Simulation summary

| Formula | Space group | Case | Functional | Result | measured |
|---|---|---|---|---|---|
| PNO | P-4, No. 81 | - | PBEsol | calculated smallest valence-to-conduction band gap at the same k-point 4.247 eV | - |
| BaHfAs2O8 | C2/m, No. 12 | P = 16 GPa | r²SCAN+D3(BJ)-ATM | calculated smallest valence-to-conduction band gap at the same k-point 4.474 eV | - |
| CaIn2TiO6 | R3 | - | HSE06 | calculated smallest valence-to-conduction band gap at the same k-point 4.364 eV | - |
| SrOBr | C2/m, No. 12 | in the CaOBr lattice | LDA | calculated smallest valence-to-conduction band gap at the same k-point 2.738 eV | - |
| alpha-SrSiO3 | C2/c | +0.8% biaxial strain in the (100) plane | HSE06 | calculated smallest valence-to-conduction band gap at the same k-point 6.421 eV; strain energy 0.915 meV per atom; half-trace of the in-plane stress tensor (compression negative) 1.210 GPa | - |
| rhombohedral KNbO3 | R3m, No. 160 | +2% (11-20) biaxial strain | QSGW | calculated smallest valence-to-conduction band gap at the same k-point 5.914 eV | - |
| P | Amm2, No. 38 | +1% (001) biaxial strain | revPBE0 | calculated smallest valence-to-conduction band gap at the same k-point 2.582 eV | unstrained P (black phosphorus (orthorhombic), Cmce): band gap 0.33 eV (4.4 K, scanning tunneling spectroscopy) |
| K2H2Se | C2/c, No. 15 | - | r²SCAN+SOC | calculated smallest valence-to-conduction band gap at the same k-point 3.975 eV | - |
| Ba3ZnN2O | P4/mmm | - | revTPSS | calculated smallest valence-to-conduction band gap at the same k-point 0.412 eV | - |
| pseudocubic Si3P4 | P-43m | - | HSEsol | calculated smallest valence-to-conduction band gap at the same k-point 1.048 eV | - |
| Mg3Be3Se4Te2 | P3m1, No. 156 | in the Cd3Be3Se4Te2 lattice | r²SCAN+SOC | calculated smallest valence-to-conduction band gap at the same k-point 1.497 eV | - |
| chalcopyrite AgAlS2 | I-42d | -2% uniaxial strain along [001] | MN15-L | calculated smallest valence-to-conduction band gap at the same k-point 2.895 eV | unstrained AgAlS2 (I-42d): band gap 3.13 eV (single crystal, room-temperature gap) |